First-principles data

## SnGe3Si6 (Imm2)
DFT (r2SCAN) results
cell parameter a: 3.963 angstrom
b: 3.964 angstrom
unit-cell parameter c: 28.18 angstrom
density: 3.790 g/cm^3
⟨dNN⟩: 2.410 angstrom

## KInO2 (R-3m)
DFT (r2SCAN) results
cell parameter a: 3.310 angstrom
unit-cell parameter c: 18.31 angstrom
density: 5.331 g/cm^3
⟨dNN⟩: 2.344 angstrom

## monoclinic AlBN2 (Pm, #6), at 5 GPa
r2SCAN+rVV10 results
cell parameter a: 3.071 angstrom
b: 2.764 angstrom
unit-cell parameter c: 4.263 angstrom
density: 3.051 g/cm^3
⟨dNN⟩: 1.527 angstrom
shortest Al nearest-neighbour distance: 1.763 angstrom

## Sc2S2Te (Immm), +1.5% biaxial strain in the (100) plane
DFT (r2SCAN) results
cell parameter a: 3.883 angstrom
b: 5.169 angstrom
unit-cell parameter c: 12.82 angstrom
density: 3.635 g/cm^3
⟨dNN⟩: 2.639 angstrom
shortest S nearest-neighbour distance: 2.568 angstrom

## monoclinic CuBOSe (Cc, #9), at 1.5 GPa
DFT (PBEsol) results
cell parameter a: 6.688 angstrom
unit-cell parameter c: 4.289 angstrom
density: 5.649 g/cm^3
⟨dNN⟩: 1.810 angstrom
shortest B nearest-neighbour distance: 1.402 angstrom
maximum first-shell B–neighbour separation r_max: 1.405 angstrom

## tetragonal Li2TlI3 (P-4m2, #115)
DFT (r2SCAN) results
cell parameter a: 4.367 angstrom
unit-cell parameter c: 10.91 angstrom
density: 4.781 g/cm^3
⟨dNN⟩: 2.921 angstrom
shortest I nearest-neighbour distance: 2.748 angstrom
maximum first-shell I–neighbour separation r_max: 2.784 angstrom

## orthorhombic Ba2Pt2SnSbGe4 (Amm2, #38)
DFT (r2SCAN) results
cell parameter a: 6.715 angstrom
b: 6.715 angstrom
unit-cell parameter c: 10.47 angstrom
density: 8.413 g/cm^3
⟨dNN⟩: 2.774 angstrom

## rhombohedral Bi2Se3, -1.5% uniaxial strain along [0001]
r2SCAN+D3(BJ) results
cell parameter a: 4.154 angstrom
unit-cell parameter c: 28.83 angstrom
density: 7.570 g/cm^3
⟨dNN⟩: 2.895 angstrom
shortest Bi nearest-neighbour distance: 2.851 angstrom
maximum first-shell Bi–neighbour separation r_max: 3.072 angstrom
expt.: unstrained Bi2Se3 (paraguanajuatite, R-3m): density = 7.704 g/cm³ (X-ray density from synthetic cell, X-ray cell); unstrained Bi2Se3 (rhombohedral tetradymite, R-3m): a = 4.138, c = 28.631 Å (300 K, hexagonal setting, powder XRD)